| Formula | Symmetry | Case | Theory | Volume [Å³/atom] | lab value |
|---|---|---|---|---|---|
| Zr5N6F2 | R-3m | - | r2SCAN+rVV10 | 12 | - |
| SrZrN2 | R-3m | no spin | r2SCAN meta-GGA | 15 | - |
| Ba4CaGa2Sb | I4/mcm | - | r2SCAN meta-GGA | 39 | - |
| Li₃AlSb₂ | I4̄2d, No. 122 | - | r2SCAN meta-GGA | 22 | - |
| MoGe2 | P6222 | no spin | r2SCAN meta-GGA | 15 | MoGe2 (Pnma): volume = 15.65 Å³/atom (diffraction) |
| HfTi5N5 | C2/m | - | r2SCAN meta-GGA | 11 | - |
| BaCaSi | P4/nmm, No. 129 | - | optB86b-vdW | 33 | - |
| KCuHfS3 | P21/m | - | r2SCAN meta-GGA | 22 | - |